DFT-r2SCAN run on Cu₇Ga (Fm-3m), in the Cu₇Si lattice finished: electrical resistivity at 300 K = 3.4 μΩ cm
DFT-HSE06 run on ordered GeS₀.₅Se₀.₅Te (Imm2) finished: calculated energy gap = 0.00 eV
DFT-HSE06 run on Al₂B₂InN₅ (Imm2), uniaxial [001] strain of -1.5% finished: lattice constant a = 2.920 Å, lattice parameter b = 14.45 Å, lattice parameter c = 4.301 Å, ρ = 4.768 g/cm^3, mean distance to the closest neighbouring atom = 1.709 Å, distance from nitrogen to the closest atom in its first coordination shell = 1.572 Å
DFT-r2SCAN run on Ag₃RbTe₂ (P-3m1), +1.6% biaxial strain in (0001), no Poisson relaxation finished: total (electronic + ionic) dielectric constant = 7.0
SOGGA run on IrPt₂Ti (P4/mmm) finished: density of states within about 0.4 eV of the Fermi energy = 0.489 states/eV per atom
MS2 run on CsAgO2 (C2/c) finished: average volume per atom = 24.6 A^3/atom
DFT-HSE06 run on orthorhombic MgN₂Si (Pna2₁), biaxial ε_∥ = +1.5%, (100) plane finished: calculated energy gap = 5.37 eV; vs experiment: unstrained MgN2Si (Pna21): band gap 5.6 eV (X-ray emission and absorption)
TM run on Cs6Te2SeS (P3) finished: E_form = -1.08 eV atom⁻¹
DFT-PBEsol run on MoRu (P2₁/m) (remark: doubtful) finished: average Fermi velocity = 4.379 10⁵ m/s
DFT (LDA) run on In4AlGaP2Sb4 (P1) finished: average volume per atom = 28.6 A^3/atom
TASK run on N (Immm) finished: calculated energy gap = 8.56 eV; vs experiment: N2 (Pa-3): optical gap 8.5 eV (film, 6 K, VUV absorption)
DFT-HSE06 run on CoGaRuTi (F-43m) finished: B_0 = 227 GPa
DFT-PBEsol run on ordered Hg₀.₅Zn₀.₅PbBi₂ (I-4) finished: calculated energy gap = 0.00 eV
BLYP run on AuIn₂Ti (P4/mmm) finished: density of states within about 0.2 eV of the Fermi energy = 0.626 states/eV per atom, average Fermi velocity = 3.871 10⁵ m/s
DFT-HSE06 run on Al₂As₂BP (P3m1), pressure: 3 GPa finished: calculated E_g (direct) = 1.219 eV
DFT (LDA) run on GaIrScTi (P4mm) finished: average volume per atom = 15.8 A^3/atom
DFT-r2SCAN run on MoRu4Al3 (P4/mmm) (remark: without LO-TO splitting) finished: maximum zone-center phonon frequency (no LO-TO splitting) = 378 cm-1
DFT-PBEsol run on Be₄OS₃ (Cm) finished: orientationally averaged effective hole mass (harmonic average) = 0.569 mₑ, highest zone-center phonon frequency of the computed cell = 722.7 cm-1
r2SCAN+rVV10 run on ZrTaZn4 (F-43m) finished: average volume per atom = 15.3 A^3/atom
EAM (force field) run on Au₂Pt₃ (R-3m), applied [11-20]–[0001] shear of +3% (remark: without LO-TO splitting) finished: maximum zone-center phonon frequency (no LO-TO splitting) = 153 cm-1
DFT-r2SCAN run on ordered Hf₀.₅Ti₀.₅CoW (Imm2) finished: average volume per atom = 15.1 A^3/atom
SevenNet-l3i5 (machine-learned potential) run on Hg₄Mg₂SSe₅ (Cm), +1.5% biaxial strain in (100), no Poisson relaxation finished: lowest zone-centre optic mode frequency (negative when imaginary) = 25.77 cm-1
WC run on CMgN₂ (R-3m), biaxial ε_∥ = -1%, (0001) plane finished: strain energy = 1.389 meV/atom, average in-plane stress (tensile positive) = -1.802 GPa
DFT-PBEsol run on Sc3RhAl3Si2 (P-62m) finished: density of states within about 0.2 eV of the Fermi energy = 0.348 states/eV per atom, shear modulus (VRH average) = 85.89 GPa, Young's modulus (Voigt–Reuss–Hill average) = 207.5 GPa, stiffness matrix element C11 = 216.2 GPa, stiffness matrix element C12 = 59.70 GPa, stiffness matrix element C13 = 75.41 GPa
DFT-r2SCAN run on In3Se2S2 (C2/m) (remark: without LO-TO splitting) finished: maximum zone-center phonon frequency (no LO-TO splitting) = 227 cm-1
DFT-PBEsol run on Au₃InSb (P-6m2) finished: lowest zone-centre optic mode frequency (negative when imaginary) = -41.79 cm-1
WC run on HfTiCu (I4mm) finished: average volume per atom = 16.4 A^3/atom
SevenNet-l3i5 (machine-learned potential) run on CaF₆Rh (R-3) finished: E_form = -2.47 eV atom⁻¹
DFT-PBEsol run on Ag₂BeS₄Si (I-42m) finished: total (electronic + ionic) dielectric constant = 9.1
DFT-PBEsol run on BeN₂OSr₃ (P4/mmm) finished: orientationally averaged effective hole mass (harmonic average) = 0.673 mₑ, shear modulus (VRH average) = 36.36 GPa, Young's modulus (Voigt–Reuss–Hill average) = 94.96 GPa, stiffness matrix element C11 = 151.0 GPa, stiffness matrix element C12 = 43.97 GPa
DFT (LDA) run on Bi₂La₃Sb (P-3m1) finished: E_form = -1.14 eV atom⁻¹
r2SCAN+D3(BJ)-ATM run on SrLaAg2Ga2 (P-3m1) finished: density of states within about 0.2 eV of the Fermi energy = 0.875 states/eV per atom